{"compound": "Ag3PO4", "space_group": "P-43n", "method": "vdW-DF-cx", "lattice constant a [Å]": 5.995, "measured": "a = 6.013 Å"}
{"compound": "Ba3V2O8", "space_group": "R-3m", "method": "AM05", "lattice constant a [Å]": 5.775, "lattice constant c [Å]": 21.213, "measured": "a = 5.762, c = 21.29 Å (Sr3(PO4)2 type, single crystal, X-ray diffraction)"}
{"compound": "EuCd2P2", "space_group": "P-3m1", "method": "r2SCAN0", "lattice constant a [Å]": 4.333, "lattice constant c [Å]": 7.206, "measured": "a = 4.325, c = 7.177 Å (trigonal CaAl2Si2-type, 298 K, XRD)"}
{"compound": "rhombohedral GaF3", "method": "PBE+D3", "lattice constant a [Å]": 5.003, "lattice constant c [Å]": 13.261, "measured": "a = 5.012, c = 12.99 Å (293 K, diffraction)"}
{"compound": "Cd3As2", "space_group": "I41/acd", "method": "vdW-DF3-opt2", "lattice constant a [Å]": 12.722, "lattice constant c [Å]": 25.671, "measured": "a = 12.67, c = 25.48 Å (α, body-centered tetragonal, single crystal, X-ray Weissenberg photographs)"}
{"compound": "normal spinel MgAl2O4", "method": "revTPSS", "lattice constant a [Å]": 8.124, "measured": "a = 8.083 Å (spinel, 299 K, synthetic)"}
{"compound": "La4Ni3O10", "space_group": "Cmce", "method": "PBE+D3", "lattice constant a [Å]": 5.377, "lattice constant b [Å]": 27.843, "lattice constant c [Å]": 5.488, "measured": "a = 5.413, b = 27.96, c = 5.462 Å (diffraction, on the paper's own axes)"}
{"compound": "L12 ScAl3", "method": "HSE06+D3", "lattice constant a [Å]": 4.021, "measured": "a = 4.104 Å (cubic)"}
{"compound": "Be3Mn4Si3O12S", "space_group": "P-43n", "method": "revPBE+D3", "remark": "D3 may have made this false", "lattice constant a [Å]": 8.241, "measured": "a = 8.294 Å (helvine)"}
{"compound": "Heusler Ni2NbAl", "method": "rVV10", "lattice constant a [Å]": 6.022, "measured": "a = 5.976 Å (experimental value quoted from da Rocha et al.)"}
{"compound": "cerussite (PbCO3)", "method": "LAK", "lattice constant a [Å]": 6.191, "lattice constant b [Å]": 5.225, "lattice constant c [Å]": 8.646, "measured": "a = 6.141, b = 5.179, c = 8.492 Å (diffraction, on the paper's own axes)"}
{"compound": "CsCl-type LaAg", "method": "DFT-PBEsol", "lattice constant a [Å]": 3.752, "measured": "a = 3.814 Å (CsCl type, polycrystal, 298 K, X-ray diffraction)"}
{"compound": "α-CuGaO2", "method": "rev-vdW-DF2", "lattice constant a [Å]": 2.998, "lattice constant c [Å]": 17.266, "measured": "a = 2.98, c = 17.1 Å (delafossite)"}
{"compound": "goslarite (ZnSO4·7H2O)", "method": "AM05", "lattice constant a [Å]": 6.717, "lattice constant b [Å]": 11.914, "lattice constant c [Å]": 12.139}
{"compound": "Pr3Ga3Ge2O10S3", "space_group": "P-62c", "method": "MS2", "lattice constant a [Å]": 10.089, "lattice constant c [Å]": 7.381}
{"compound": "HfAg", "space_group": "P4/nmm", "method": "SCAN", "lattice constant a [Å]": 3.396, "lattice constant c [Å]": 6.538}
{"compound": "B3 AlSb", "method": "DFT-PBEsol", "lattice constant a [Å]": 6.160, "measured": "a = 6.138 Å (zincblende, 300 K)"}
{"compound": "TbMnO3", "space_group": "Pnma", "method": "DFT-PBEsol", "lattice constant a [Å]": 5.824, "lattice constant b [Å]": 7.295, "lattice constant c [Å]": 5.208, "measured": "a = 5.302, b = 5.856, c = 7.401 Å (orthorhombic distorted perovskite, single crystal, 300 K, Pbnm setting, diffraction, on the paper's own axes)"}
{"compound": "Cs2AgBiCl6 double perovskite", "space_group": "Fm-3m", "method": "DFT-PBEsol", "lattice constant a [Å]": 10.678, "measured": "a = 10.751 Å (single crystal, 293 K, single-crystal X-ray diffraction)"}
{"compound": "MnI2", "space_group": "P-3m1", "method": "PBE+D3", "remark": "D3 may have made this false", "lattice constant a [Å]": 4.064, "lattice constant c [Å]": 6.701, "measured": "a = 4.146 Å (hexagonal)"}
{"compound": "MoI2", "space_group": "Cmce", "method": "B3LYP", "remark": "it relaxed far from the starting structure", "lattice constant a [Å]": 18.538, "lattice constant b [Å]": 13.132, "lattice constant c [Å]": 13.130, "measured": "a = 15.803, b = 12.562, c = 12.562 Å (diffraction, on the paper's own axes)"}
{"compound": "YNiAl", "space_group": "P-62m", "method": "revPBE+D3", "lattice constant a [Å]": 6.828, "lattice constant c [Å]": 3.875, "measured": "a = 7.04, c = 3.84 Å (ZrNiAl type)"}
{"compound": "OsO4", "space_group": "C2/c", "method": "PBE+D3", "lattice constant a [Å]": 9.470, "lattice constant b [Å]": 4.550, "lattice constant c [Å]": 8.682, "cell angle β [degrees]": 116.52}
{"compound": "Na2O2", "space_group": "P-62m", "method": "B3LYP", "lattice constant a [Å]": 6.209, "lattice constant c [Å]": 4.482, "measured": "a = 6.22, c = 4.47 Å (hexagonal)"}
{"compound": "Cd4P2I3", "space_group": "Pbca", "method": "BLYP", "lattice constant a [Å]": 13.140, "lattice constant b [Å]": 13.584, "lattice constant c [Å]": 13.279, "measured": "a = 12.654, b = 12.89, c = 12.725 Å (diffraction, on the paper's own axes)"}
{"compound": "beta-NiAl", "method": "HSEsol", "lattice constant a [Å]": 2.844, "measured": "a = 2.88 Å (B2, kappa-iii precipitate in cast nickel-aluminium bronze)"}
{"compound": "antifluorite K2O", "space_group": "Fm-3m", "method": "DFT-r2SCAN", "lattice constant a [Å]": 6.360, "measured": "a = 6.449 Å (antifluorite)"}
{"compound": "KLuW2O8", "space_group": "C2/c", "method": "DFT (LDA)", "lattice constant a [Å]": 10.462, "lattice constant b [Å]": 10.139, "lattice constant c [Å]": 7.339, "cell angle β [degrees]": 130.78, "measured": "a = 10.576, b = 10.214, c = 7.487 Å (single crystal, single-crystal X-ray diffraction, on the paper's own axes)"}
{"compound": "Lu5In3", "space_group": "P63/mcm", "method": "r2SCAN+rVV10", "lattice constant a [Å]": 8.783, "lattice constant c [Å]": 6.328}
{"compound": "Pb3(B3O7)(NO3)", "space_group": "Pnma", "method": "DFT-r2SCAN", "lattice constant a [Å]": 10.400, "lattice constant b [Å]": 7.993, "lattice constant c [Å]": 11.163, "measured": "a = 10.348, b = 7.891, c = 11.212 Å (293 K, diffraction, on the paper's own axes)"}
{"compound": "GdPdBi", "space_group": "F-43m", "method": "r2SCAN+D3", "lattice constant a [Å]": 6.686, "measured": "a = 6.691 Å (300 K, powder X-ray diffraction)"}
{"compound": "LiZnP", "space_group": "F-43m", "method": "DFT-r2SCAN", "lattice constant a [Å]": 5.705, "measured": "a = 5.76 Å (filled zincblende)"}